* orthorhombic tridymite (SiO2) (C2221), -2% uniaxial strain along [001]: GGA-PBEsol calculated min. direct gap 5.636 eV; vs experiment: unstrained SiO2 (P42/mnm): optical gap 8.75 eV (single crystal, 290 K, optical absorption threshold)
* tetragonal C1 Fe1 Y2 Zn1 (#123), +3.6% uniaxial strain along [110]: HSE12s calculated bandgap energy 0.00 eV
* RuAl2 (Fddd), +0.5% biaxial strain in the (100) plane: rev-vdW-DF2 (remark: without LO-TO splitting) highest phonon wavenumber at q = 0 (without LO–TO splitting) 452 1/cm
* monoclinic Hg1 Li2 S2 Se2 Si1 (#5): PBEsol+D3(BJ) electron effective mass 0.20 mₑ